Crystal	Symmetry	System	Functional	Remark	Result	lab value
PdNi7	Pmmm	-	SevenNet-0 (machine-learned potential)	-	lowest optical phonon frequency at Γ (imaginary shown as negative) 68.08 cm-1	-
Ca2AuScO4	P4/mmm	-	DFT (PBE)	-	calculated band-gap energy 0.00 eV	-
HfSSe	P3m1	ε_[0001] = +3%, uniaxial	PBE+D3(BJ)	-	mean strain normal to the load axis -0.118 %	-
Ca2BiNbO6	P4/mmm	-	SevenNet-0 (machine-learned potential)	without LO-TO splitting	maximum zone-center phonon frequency (no LO-TO splitting) 732 cm-1	-
TiTaAlC	P63mc	-	DFT (PBE)	-	D(E) averaged from about 0.2 eV below to about 0.2 eV above E_F 0.350 states/eV per atom	-
ScPb2NbO6	Amm2	-0.5% biaxial strain in the (001) plane	MS2	-	orientationally averaged effective hole mass (harmonic average) 0.569 m₀; ΔE vs. the undeformed cell 0.668 meV per atom; direction-averaged in-plane stress σ_ip (positive for tension) -1.287 GPa	-
MnFe2Pt3	P4/mmm	-	DFT (PBEsol)	-	total magnetic moment per atom 1.85 μB/atom	-
SnF2Br2	Cmmm	+2.4% (010) biaxial strain, out-of-plane dimension fixed	rVV10	-	lowest optical phonon frequency at Γ (imaginary shown as negative) 43.13 cm-1	-
SnSi3CGe3	Pmm2	-	GFN1-xTB (tight binding)	-	compression modulus 88 GPa	-
Bi2TiAlO6	Fm-3m	-	r2SCAN meta-GGA	-	a 7.711 Å; density 8.531 g/cm3; average distance from each atom to its closest neighbor 2.066 Å; min. O–1NN distance 1.893 Å; maximum distance from O to its first-shell neighbors 1.962 Å	-
PtSi	P213	-	DFT (PBEsol)	-	atomic volume 14.8 Å³ per atom	PtSi (Pnma): volume 14.95 Å³/atom (diffraction)
HfSnS4	P3m1	shear strain of +0.75% between the [1-100] and [11-20] directions	GW (G₀W₀@PBE)	-	calculated band-gap energy 1.99 eV	-
SrCuOTe	Cmcm	-	r2SCAN meta-GGA	doubtful: it includes the strain energy of another functional's geometry	formation energy from the elements -1.23 eV/atom	-
FePt	Pm-3m	-	MACE-MPA-0 (machine-learned potential)	not the ground state; without LO-TO splitting	maximum zone-center phonon frequency (no LO-TO splitting) 154 cm-1	-
In3Ga3N4As2	P3m1	-	PET-OMAD-S (machine-learned potential)	-	compression modulus 104 GPa	-
TiB	Pnma	+2% biaxial strain in the (001) plane	DFT (PBEsol)	-	atomic volume 10.7 Å³ per atom	unstrained TiB (Pnma): volume 10.67 Å³/atom (diffraction)
Sc2GaAlN4	R3m	at 3 GPa	DFT-LDA	-	atomic volume 9.7 Å³ per atom	-
SrMnO3	C2221	+1.5% biaxial strain in the (001) plane	DFT (PBEsol)	not the ground state	atomic volume 11.8 Å³ per atom	unstrained SrMnO3 (P63/mmc): volume 11.64 Å³/atom (diffraction)
FePtNi6	P4/mmm	(110) plane strained biaxially by +1%	DFT (PBEsol)	-	a 3.555 Å; unit cell dimension c 7.143 Å; density 11.09 g/cm3; average distance from each atom to its closest neighbor 2.473 Å; min. Ni–1NN distance 2.466 Å; maximum distance from Ni to its first-shell neighbors 2.574 Å	-
B2 WMo	Pm-3m	-	DFT (PBEsol)	doubtful: it includes the strain energy of another functional's geometry	relative energy vs. the Ama2 polymorph -96.20 meV per atom	-
BaSb2	P21/m	+3% uniaxial deformation along [010], cell otherwise fixed	DFT (PBEsol)	doubtful	D(E) averaged from about 0.2 eV below to about 0.2 eV above E_F 0.175 states/eV per atom	-
NiCu2Al	Cmmm	(010) plane strained biaxially by +3%	WC	-	D(E) averaged from about 0.2 eV below to about 0.2 eV above E_F 0.543 states/eV per atom; mean Fermi velocity ⟨v_F⟩ 4.678 10⁵ m/s	-
WB4	Immm	(001) plane strained biaxially by +1.5%	DFT (PBEsol)	-	atomic volume 8.7 Å³ per atom	unstrained WB4 (P63/mmc): volume 7.42 Å³/atom (diffraction)
InGaPAs	P3m1	-	MACE-MPA-0 (machine-learned potential)	-	atomic volume 25.3 Å³ per atom	-
Hg2SSe	Amm2	-	rev-vdW-DF2	-	D(E) averaged from about 0.2 eV below to about 0.2 eV above E_F 0.380 states/eV per atom; mean Fermi velocity ⟨v_F⟩ 6.163 10⁵ m/s	-
InGaAlN3	P3m1	(11-20) plane strained biaxially by +1.5%	DFT (PBE)	-	atomic volume 10.6 Å³ per atom	-
Ag3Cu3Sb2	Pmm2	-	RPBE	-	calculated band-gap energy 0.00 eV	-
WMoSe3Te	P3m1	ε_[11-20] = -1.5%, uniaxial	PBE0	-	calculated smallest valence-to-conduction band gap at the same k-point 1.935 eV	-
HfTiNbN3	P3m1	-	PET-MAD-S 1.6 (machine-learned potential)	-	atomic volume 10.7 Å³ per atom	-
In3GaS4	Cm	-	PET-OMAD-S+D3(BJ) (machine-learned potential)	-	compression modulus 38 GPa	-
NbZr2O6	P-3m1	(0001) plane strained biaxially by +3.6%	WC	-	atomic volume 10.9 Å³ per atom	-
NaAgClBr	R3m	(0001) plane strained biaxially by +1%	MACE-MPA-0 (machine-learned potential)	-	atomic volume 25.0 Å³ per atom	-